{"compound": "NaLiTaNbO6", "space_group": "C2", "method": "DFT-PBE", "remark": "doubtful", "hole effective mass (harmonic mean over directions) [m_e]": 2.190}
{"compound": "Pb2NbZrO6", "space_group": "Fm-3m", "system": "+1.5% strain along the [110] axis, no transverse cell relaxation", "method": "DFT-PBE", "calculated bandgap energy [eV]": 0.00}
{"compound": "Heusler LiPd2Si", "method": "rSCAN", "DOS within ~0.2 eV of EF [states/eV per atom]": 0.398, "mean carrier speed at the Fermi energy [10⁵ m/s]": 8.122}
{"compound": "TaNbC", "space_group": "P3m1", "system": "50% unlike-species pairs, P3m1 ordering", "method": "DFT-PBE", "length of lattice vector a [Å]": 3.127, "lattice constant c [Å]": 24.88, "calculated density [g cm⁻³]": 11.27, "mean nearest-neighbour distance [Å]": 2.195}
{"compound": "PbSnO2", "space_group": "P2_1/m", "method": "rev-vdW-DF2", "average volume per atom [Å³/atom]": 19.2}
{"compound": "Mg3CdZn2O6", "space_group": "P3m1", "system": "+1% [11-20] uniaxial strain", "method": "DFT-PBE", "electron band mass [m_e]": 0.28}
{"compound": "La2ScFeO6", "space_group": "P4/mmm", "method": "DFT-PBEsol", "calculated density [g cm⁻³]": 6.568, "mean nearest-neighbour distance [Å]": 2.079, "length of lattice vector a [Å]": 3.933, "lattice constant c [Å]": 7.757, "Fe-site bond length averaged over the 6 nearest neighbours [Å]": 1.926}
{"compound": "In2SeS", "space_group": "R3m", "system": "+1.5% [0001] uniaxial strain", "method": "DFT (LDA)", "lowest optical phonon frequency at Γ (imaginary shown as negative) [1/cm]": 42.34}
{"compound": "InGa2Al3As6", "space_group": "Cm", "method": "DFT-PBEsol", "As-site bond length averaged over the 4 nearest neighbours [Å]": 2.488}
{"compound": "CoPd5Br2", "system": "sheet", "method": "DFT-r2SCAN", "DOS within ~0.2 eV of EF [states/eV per atom]": 0.805, "degree of spin polarisation around EF [%]": -43.53, "largest on-site spin moment [Bohr magnetons]": 2.445}
{"compound": "GeSb2SeTe3", "system": "2D slab, biaxial in-plane strain ε = +2.4%", "method": "DFT-PBEsol", "mean nearest-neighbour distance [Å]": 2.934, "thickness between the outermost atoms [Å]": 10.37, "d_min(Se–first shell) [Å]": 2.999, "longest center-to-vertex distance in the Se coordination polyhedron [Å]": 3.000}
{"compound": "SnGeSi2O8", "space_group": "P1", "system": "+0.75% [001] uniaxial strain", "method": "rigid-ion Morse (force field)", "remark": "doubtful", "σ_uniaxial (tensile > 0) [GPa]": 0.246}
{"compound": "MgGeN2", "space_group": "P3m1", "method": "DFT-r2SCAN", "bulk modulus B0 [GPa]": 144}
{"compound": "Pt3Pd3GeSi2", "space_group": "P-62m", "system": "under biaxial strain of +1.2% in the (0001) plane", "method": "DFT-r2SCAN", "average volume per atom [Å³/atom]": 14.9}
{"compound": "CaC2-II", "method": "PET-OMAD-S+D3(BJ) (machine-learned potential)", "remark": "without LO-TO splitting", "highest phonon wavenumber at q = 0 (without LO–TO splitting) [1/cm]": 1871, "measured": "highest zone-centre phonon = 1874 cm⁻¹ (powder, Raman)"}
{"compound": "Ni3AlB6O15", "space_group": "R3", "method": "PBE+U", "average volume per atom [Å³/atom]": 10.8}
{"compound": "HfTaAlC", "space_group": "P-3m1", "method": "DFT-PBEsol", "DOS within ~0.2 eV of EF [states/eV per atom]": 0.307}
{"compound": "AlGaO3", "space_group": "Pnma", "method": "MACE-MPA-0 (machine-learned potential)", "average volume per atom [Å³/atom]": 9.5}
{"compound": "α-Sn", "space_group": "Fd-3m", "system": "under biaxial strain of +1% in the (111) plane", "method": "DFT-PBEsol", "DOS within ~0.2 eV of EF [states/eV per atom]": 0.055}
{"compound": "Mg3Cu5", "space_group": "C222", "system": "-1% [001] uniaxial strain", "method": "PET-MAD-S 1.6 (machine-learned potential)", "strain energy per atom [meV/atom]": 0.515, "σ_uniaxial (tensile > 0) [GPa]": -1.181}
{"compound": "MoTe2", "system": "2D slab, biaxial in-plane strain ε = +0.5%", "method": "DFT (LDA)", "lowest optical phonon frequency at Γ (imaginary shown as negative) [1/cm]": 119.6}
{"compound": "Y2Ga2AlN5", "space_group": "R-3m", "method": "DFT-PBEsol", "E_f [eV atom⁻¹]": -0.95}
{"compound": "Sc2GaIn3N6", "space_group": "Cm", "system": "under biaxial strain of -2% in the (100) plane", "method": "DFT-PBEsol", "length of lattice vector a [Å]": 14.25, "cell parameter along the b axis [Å]": 3.159, "lattice constant c [Å]": 6.246, "calculated density [g cm⁻³]": 7.134, "mean nearest-neighbour distance [Å]": 2.206, "d_min(In–first shell) [Å]": 2.216}
{"compound": "chalcopyrite MgSnAs2", "space_group": "I-42d", "method": "DFT-PBEsol", "bulk modulus B0 [GPa]": 51}
{"compound": "TiNbN2", "space_group": "P4/mmm", "system": "+1.5% shear strain between [110] and [001]", "method": "DFT-PBE", "DOS within ~0.2 eV of EF [states/eV per atom]": 0.467, "mean carrier speed at the Fermi energy [10⁵ m/s]": 7.607}
{"compound": "TiO2(B)", "space_group": "C2/m", "method": "DFT-PBE", "E_f [eV atom⁻¹]": -3.07, "measured": "TiO2 (phase not stated): formation enthalpy = -944 kJ/mol (298 K)"}
{"compound": "α-LiAlO2", "method": "HSE06@PBE", "calculated minimum vertical band gap [eV]": 8.042}
{"compound": "alpha-quartz GeO2", "space_group": "P3_221", "system": "P = 4.5 GPa", "method": "GW (G₀W₀@PBE)", "calculated bandgap energy [eV]": 5.94, "measured": "GeO2 (hexagonal, quartz type, P3121) at ambient pressure: band gap = 6.6 eV"}
{"compound": "ScAlO3", "space_group": "R3c", "system": "under biaxial strain of +1.6% in the (0001) plane", "method": "PET-MAD-S 1.6 (machine-learned potential)", "strain energy per atom [meV/atom]": 7.529, "mean in-plane normal stress in the tension-positive convention [GPa]": 7.613}
{"compound": "MgCd3Zn4O8", "space_group": "P3m1", "system": "under biaxial strain of +1% in the (0001) plane", "method": "MACE-MPA-0 (machine-learned potential)", "strain energy per atom [meV/atom]": 1.309, "mean in-plane normal stress in the tension-positive convention [GPa]": 1.480}
{"compound": "InSn", "space_group": "Pm-3m", "method": "revTPSS", "E_f [eV atom⁻¹]": -0.04}
{"compound": "beta-Sb2Te3", "space_group": "C2/m", "method": "PBE+D3(BJ)", "average volume per atom [Å³/atom]": 30.8, "measured": "Sb2Te3 (R-3m): volume = 31.97 Å³/atom (302 K, diffraction)"}